{"compound": "ordered Ga₀.₅In₀.₅Sb", "space_group": "P3m1", "method": "PBEsol", "remark": "without LO-TO splitting", "ω_max(Γ) [cm-1]": 204}
{"compound": "MgCdHgSe₃", "space_group": "P3m1", "method": "PBEsol", "remark": "without LO-TO splitting", "ω_max(Γ) [cm-1]": 279}
{"compound": "Pb₂ZrNbO₆", "space_group": "R3m", "method": "SevenNet-0 (machine-learned potential)", "lowest ω_opt(Γ) (< 0 if imaginary) [cm-1]": -49.66}
{"compound": "Ga₅AlP₄As₂", "space_group": "Cm", "system": "-4.5% (100) biaxial strain", "method": "GFN1-xTB (tight binding)", "E_strain [meV per atom]": 31.67, "mean biaxial stress (tension positive) [GPa]": -5.295}
{"compound": "C54 titanium disilicide", "space_group": "Fddd", "system": "-2.4% [100] uniaxial strain", "method": "LDA", "DOS within ~0.2 eV of E_F [states/eV per atom]": 0.362, "E_strain [meV per atom]": 8.898, "uniaxial stress (+ tensile, − compressive) [GPa]": -8.436}
{"compound": "NbWS4", "system": "sheet, -2% uniaxial strain in its plane, at right angles to a shortest lattice vector", "method": "PBEsol", "work function [eV]": 5.93}
{"compound": "RuCo₃Si₈", "space_group": "Cmmm", "system": "-1.5% (001) biaxial strain", "method": "MACE-MPA-0 (machine-learned potential)", "E_strain [meV per atom]": 4.857, "mean biaxial stress (tension positive) [GPa]": -3.995}
{"compound": "MoRuN2", "space_group": "Pnnm", "method": "r2SCAN", "DOS within ~0.2 eV of E_F [states/eV per atom]": 0.720}
{"compound": "Pb₂ZrSnO₆", "space_group": "P4/mmm", "system": "at 15 GPa", "method": "MACE-MPA-0 (machine-learned potential)", "volume [Å³/atom]": 13.3}
{"compound": "ordered Ge₀.₇₅Si₀.₂₅O₂", "space_group": "P2", "method": "PBE", "remark": "doubtful", "reciprocal of the direction-averaged inverse hole effective mass [m_0]": 0.914}
{"compound": "Zn2SiO4", "space_group": "I-42d", "system": "+1.5% biaxial strain in the (001) plane", "method": "mBJ", "m_e* [m_0]": 0.43}
{"compound": "germanium(II) telluride (GeTe)", "space_group": "P6₃/mmc", "method": "rev-vdW-DF2", "volume [Å³/atom]": 28.6, "experimental value": "GeTe (Fm-3m): volume = 26.81 Å³/atom (diffraction)"}
{"compound": "SrCaZr₂O₆", "space_group": "P4/mmm", "method": "TPSS", "remark": "doubtful: it includes the strain energy of another functional's geometry", "ΔE_f [eV/atom]": -3.26}
{"compound": "Hf₂WMo₃N₆", "space_group": "P3m1", "system": "ε = +1.6% along [0001], all other strain components zero", "method": "r2SCAN", "average nearest-neighbor distance [angstrom]": 2.218, "shortest W–neighbor distance in the first coordination shell [angstrom]": 2.204, "distance from W to its farthest first-shell neighbor [angstrom]": 2.213}
{"compound": "InGaAlP₃", "space_group": "Imm2", "method": "SevenNet-0 (machine-learned potential)", "ΔE_f [eV/atom]": -0.42}
{"compound": "ordered In₀.₄Ga₀.₆As", "space_group": "I4̄m2", "method": "PBEsol", "lowest ω_opt(Γ) (< 0 if imaginary) [cm-1]": 45.23}
{"compound": "ordered Hf₀.₅Zr₀.₅N", "space_group": "P6̄m2", "system": "-2% (0001) biaxial strain", "method": "PBE", "DOS within ~0.2 eV of E_F [states/eV per atom]": 0.276}
{"compound": "W₂Ag", "space_group": "Cmmm", "method": "PBE", "DOS within ~0.2 eV of E_F [states/eV per atom]": 0.474}
{"compound": "InBN₂", "space_group": "P4̄m2", "system": "+1% [110] uniaxial strain", "method": "PBE", "average Poisson strain [%]": -0.304}
{"compound": "ordered Zr₀.₅Ti₀.₅N", "space_group": "P4/mmm", "system": "-2.4% (001) biaxial strain, out-of-plane dimension fixed", "method": "PBEsol", "lowest ω_opt(Γ) (< 0 if imaginary) [cm-1]": 237.0}
{"compound": "CuPt-ordered Ga2PAs", "space_group": "R3m", "system": "+1.5% biaxial strain in the (11-20) plane, other dimensions held", "method": "GFN1-xTB (tight binding)", "E_strain [meV per atom]": 4.644, "mean biaxial stress (tension positive) [GPa]": 2.085}
{"compound": "ordered Mo₀.₅W₀.₅S₂", "space_group": "P6̄m2", "system": "-1% (0001) biaxial strain", "method": "PBE+D3(BJ)", "volume [Å³/atom]": 17.1}
{"compound": "SnGe4S2Se3", "space_group": "R3m", "system": "-1% biaxial strain in the (10-10) plane", "method": "LDA", "strain perpendicular to the (101̄0) plane [%]": 1.867}
{"compound": "CsRbOs₄O₁₂", "space_group": "I4̄m2", "system": "-2% (001) biaxial strain", "method": "PBEsol", "remark": "doubtful: the cells may differ in a second way, such as a distortion that only some of them made, so their differences needn't come from the stated change", "E_strain [meV per atom]": 7.148}
{"compound": "GeSiO4", "space_group": "F-43m", "method": "LDA", "calculated band gap [eV]": 4.34}
{"compound": "MnCu₂", "space_group": "Pnma", "system": "+3% [100] uniaxial strain", "method": "PBE", "lattice constant a [angstrom]": 5.380, "cell parameter along the b axis [angstrom]": 3.571, "lattice constant c [angstrom]": 7.925, "density ρ [g/cm3]": 7.942, "average nearest-neighbor distance [angstrom]": 2.553, "shortest Mn–neighbor distance in the first coordination shell [angstrom]": 2.521}
{"compound": "SnZrGe₂", "space_group": "P4̄m2", "method": "r2SCAN+SOC", "remark": "doubtful", "DOS within ~0.2 eV of E_F [states/eV per atom]": 0.132}
{"compound": "PbCl2-type ytterbium(II) hydride", "system": "+2% [100] uniaxial strain", "method": "HSE06", "remark": "4f levels left out", "calculated band gap [eV]": 4.01}
{"compound": "chromium disulfide (CrS₂)", "space_group": "P3̄m1", "system": "ε = +2.4% along [11̄00], all other strain components zero", "method": "rev-vdW-DF2", "magnetic moment per atom [Bohr magnetons per atom]": 0.69}
{"compound": "Sn₂Mo₂Se₃Te₅", "space_group": "P3m1", "method": "rev-vdW-DF2", "remark": "doubtful", "lattice constant c [angstrom]": 27.57}
{"compound": "Ti₂W₂AlC₃", "space_group": "P3m1", "system": "-1% [0001] uniaxial strain", "method": "PET-OMAD-S (machine-learned potential)", "volume [Å³/atom]": 11.7}
{"compound": "trigonal Te", "space_group": "P3121", "system": "-2.25% uniaxial strain along [11-20]", "method": "r2SCAN", "E_strain [meV per atom]": 0.825, "uniaxial stress (+ tensile, − compressive) [GPa]": -0.326}